Computed values

When orthorhombic perovskite terbium scandate is calculated with BEEF-vdW (remark: 4f levels left out), the calculated minimum direct band gap is 4.49 eV. As measured, TbScO3 (Pnma) has a band gap of 5.61 eV (film, ellipsometry).
We ran MS2 on LaVI5O16 (P21/c) and found that its V/N is 15.3 A^3/atom. In experiments on LaVI5O16 (P21/c), the volume is 15.52 Å³/atom (293 K, diffraction).
We ran r²SCAN on Zr2Ag (No. 139) and found that its V/N is 21.3 A^3/atom. Measurements on Zr2Ag (I4/mmm) find a volume of 21.08 Å³/atom (diffraction).
When Pb2(VO)3(SeO3)5 (Pnma) (on the r2SCAN+U structure) is calculated with r²SCAN0, the calculated band gap is 5.10 eV. Experiment gives Pb2(VO)3(SeO3)5 (orthorhombic) a band gap of 3.14 eV.
When ErFeO3 orthoferrite is calculated with revPBE (remark: 4f moments left out), the spin magnetic moment of Fe is 3.58 μ_B. When it is measured, the ordered moment is 4.6 μB (orthorhombic perovskite, for Fe, neutron diffraction).
We ran BEEF-vdW on NiPS3 (nickel thiophosphate) (No. 12) and found that its formation energy per atom is -0.25 eV per atom.
We ran r²SCAN+rVV10 on rock-salt thorium mononitride (No. 225) and found that its formation energy per atom is -1.80 eV per atom. In the lab, it shows a formation enthalpy of -391.2 kJ/mol, or -2.027 eV/atom (298.15 K, National Bureau of Standards selected value).
We ran rVV10 on corundum-type V2O3 (R-3c) and found that its K_0 is 207 GPa. In the lab, it shows a bulk modulus of 175 GPa (powder, X-ray diffraction under hydrostatic compression).
We ran r²SCAN+rVV10, corrected for spin-orbit coupling on Bi2ZnB2O7 (Pba2) and found that its formation energy per atom is -1.91 eV per atom.
We ran r²SCANh on rock-salt CoO (Fm-3m) (remark: in its own antiferromagnetic order) and found that its net spin moment is 0.00 μB per atom.
When Th3P4-type La3S4 is calculated with GGA-PBEsol, the net spin moment is 0.00 μB per atom.
When magnetite (ferroferric oxide) (No. 227) is calculated with GGA-PBEsol, the K_0 is 184 GPa. In experiments on it, the bulk modulus is 198 GPa (spinel, 300 K, powder XRD equation of state).